Computed values

Fe11Si [Cmmm], spins ferromagnetic
functional: PBEsol
lattice constant a: 3.929 Å
lattice constant b: 11.81 Å
lattice constant c: 5.575 Å
density: 8.248 g/cm³
mean distance to the nearest neighbour: 2.400 Å

Pt4UB [P6/mmm], +1% (11-20) biaxial strain
functional: PBEsol
lattice constant a: 5.379 Å
lattice constant c: 7.733 Å
density: 17.81 g/cm³
mean distance to the nearest neighbour: 2.440 Å
shortest distance from Pt to its first shell of neighbours: 2.197 Å
longest distance from Pt to its first shell of neighbours: 3.126 Å

BaSnZrTiO6 [P4mm], -0.75% biaxial strain in the (001) plane
functional: r²SCAN
lattice constant a: 3.951 Å
lattice constant c: 8.978 Å
density: 5.817 g/cm³
mean distance to the nearest neighbour: 2.073 Å
shortest distance from Ti to its first shell of neighbours: 1.771 Å
longest distance from Ti to its first shell of neighbours: 2.192 Å

Al3InN3As [Cm]
functional: PBEsol
remark: doubtful: the k-mesh, or the interpolation on it, may be too coarse
lattice constant a: 13.11 Å
lattice constant b: 3.185 Å
lattice constant c: 6.928 Å
mean distance from the As site to its 4 nearest neighbours: 2.595 Å

zircon-type lutetium orthovanadate
functional: HSE06
lattice constant a: 7.051 Å
lattice constant c: 6.223 Å
density: 6.223 g/cm³
mean distance to the nearest neighbour: 1.793 Å
measured: a = 7, c = 6.21 Å (ZrSiO4 type), density 6.23 g/cm³ (zircon type)

MoTa7 [P4/mmm]
functional: r²SCAN
lattice constant a: 4.642 Å
lattice constant c: 6.584 Å
density: 15.95 g/cm³
mean distance to the nearest neighbour: 2.834 Å

GaIn3BSb5 [R3m], -3% uniaxial strain parallel to [0001]
functional: r²SCAN
lattice constant a: 4.441 Å
lattice constant c: 52.90 Å
density: 5.700 g/cm³
mean distance to the nearest neighbour: 2.616 Å
shortest distance from In to its first shell of neighbours: 2.757 Å
longest distance from In to its first shell of neighbours: 2.782 Å

CrW2TiN4 [P3m1], -1.2% (0001) biaxial strain
functional: r²SCAN
lattice constant a: 2.804 Å
lattice constant c: 22.17 Å
density: 11.52 g/cm³
mean distance to the nearest neighbour: 2.112 Å
shortest distance from Cr to its first shell of neighbours: 2.021 Å
longest distance from Cr to its first shell of neighbours: 2.109 Å

C3H8ClNO4 [P21/c], P = 1 GPa
functional: HSE06+D3
lattice constant a: 7.968 Å
lattice constant b: 7.820 Å
lattice constant c: 9.529 Å
density: 1.790 g/cm³
mean distance to the nearest neighbour: 1.169 Å
shortest distance from N to its first shell of neighbours: 1.023 Å
measured: C3H8ClNO4 (P21/c): a = 8.1, b = 8.269, c = 9.997 Å (single crystal, 293 K, single-crystal X-ray diffraction, on the paper's own axes)

Co2PtCu [Pmmm]
functional: PBEsol
lattice constant a: 2.595 Å
lattice constant b: 3.643 Å
lattice constant c: 5.061 Å
density: 13.06 g/cm³
mean distance to the nearest neighbour: 2.451 Å

EuLiGe2 [Pnma]
functional: PBE+U
lattice constant a: 8.145 Å
lattice constant b: 4.009 Å
lattice constant c: 11.07 Å
measured: a = 8.073 Å (single crystal, 200 K, single-crystal X-ray diffraction, on the paper's own axes)

KAg2PCl6 [R3], +3% biaxial strain in the (0001) plane
functional: HSE06
lattice constant a: 7.552 Å
lattice constant c: 19.64 Å
density: 2.561 g/cm³
mean distance to the nearest neighbour: 2.417 Å
shortest distance from Ag to its first shell of neighbours: 2.510 Å
longest distance from Ag to its first shell of neighbours: 3.386 Å

β-Li3PO4 [Pmn21], -2% uniaxial strain along [100]
functional: PBEsol
lattice constant a: 5.975 Å
lattice constant b: 5.266 Å
lattice constant c: 4.863 Å
density: 2.513 g/cm³
mean distance to the nearest neighbour: 1.690 Å
shortest distance from P to its first shell of neighbours: 1.550 Å
measured: Li3PO4 (Pmn21): a = 6.115, b = 5.234, c = 4.845 Å (on the paper's own axes); unstrained Li3PO4 (lithiophosphate, Pmn21): density 2.46 g/cm³ (measured specific gravity)

CuBa2O3 [Immm], +2.4% (001) biaxial strain
functional: r²SCAN
lattice constant a: 3.889 Å
lattice constant b: 4.215 Å
lattice constant c: 12.84 Å
density: 6.093 g/cm³
mean distance to the nearest neighbour: 2.187 Å
shortest distance from O to its first shell of neighbours: 1.904 Å

Zr3HfSi8 [Cm], atomic ordering with Imm2 symmetry
functional: r²SCAN
lattice constant a: 7.362 Å
lattice constant b: 7.318 Å
lattice constant c: 7.623 Å
density: 5.640 g/cm³
mean distance to the nearest neighbour: 2.565 Å

Cd2SeTe [Pmn21]
functional: r²SCAN
lattice constant a: 4.497 Å
lattice constant b: 8.994 Å
lattice constant c: 6.317 Å
density: 5.608 g/cm³
mean distance to the nearest neighbour: 2.703 Å
shortest distance from Cd to another atom: 2.660 Å

Zr2Hf3N4 [C2/m], -2.4% (001) biaxial strain
functional: r²SCAN
lattice constant a: 10.34 Å
lattice constant b: 3.122 Å
lattice constant c: 8.005 Å
density: 11.28 g/cm³
mean distance to the nearest neighbour: 2.200 Å
shortest distance from N to its first shell of neighbours: 2.179 Å

strontium nitride fluoride [Fd-3m]
functional: HSE06
lattice constant a: 10.68 Å
density: 4.547 g/cm³
mean distance to the nearest neighbour: 2.622 Å
measured: a = 10.692 Å (single crystal, single-crystal X-ray diffraction)

Al5PAs4 [R-3m], +1.2% uniaxial strain parallel to [0001]
functional: r²SCAN
lattice constant a: 3.664 Å
lattice constant c: 46.02 Å
density: 4.336 g/cm³
mean distance to the nearest neighbour: 2.597 Å
shortest distance from As to its first shell of neighbours: 2.613 Å
longest distance from As to its first shell of neighbours: 2.649 Å

Ba2ZrS2Te2 [I4/mmm], +1.5% uniaxial strain along [001]
functional: HSE06
lattice constant a: 5.018 Å
lattice constant c: 17.74 Å
density: 5.095 g/cm³
mean distance to the nearest neighbour: 2.893 Å
shortest distance from Te to its first shell of neighbours: 2.944 Å
longest distance from Te to its first shell of neighbours: 2.944 Å

PdCs2TeO6 [P-3m1]
functional: r²SCAN
lattice constant a: 6.440 Å
lattice constant c: 5.350 Å
density: 5.149 g/cm³
mean distance to the nearest neighbour: 2.219 Å

Ti2CoNiSi2 [R3m]
functional: r²SCAN
lattice constant a: 3.854 Å
lattice constant c: 20.29 Å
density: 5.145 g/cm³
mean distance to the nearest neighbour: 2.347 Å
shortest distance from Ni to its first shell of neighbours: 2.351 Å
longest distance from Ni to its first shell of neighbours: 2.387 Å

C2H10N2O5 [P21212]
functional: r2SCAN+D3(BJ)
lattice constant a: 7.962 Å
lattice constant b: 10.29 Å
lattice constant c: 3.646 Å
density: 1.580 g/cm³
mean distance to the nearest neighbour: 1.097 Å
measured: a = 8.035, b = 10.309, c = 3.795 Å (diffraction, on the paper's own axes)

Cu4La4O4SSe3 [P4mm], +1.6% uniaxial strain parallel to [110]
functional: r²SCAN
lattice constant a: 5.755 Å
lattice constant c: 8.664 Å
density: 6.614 g/cm³
mean distance to the nearest neighbour: 2.393 Å
shortest distance from La to its first shell of neighbours: 2.362 Å
longest distance from La to its first shell of neighbours: 2.393 Å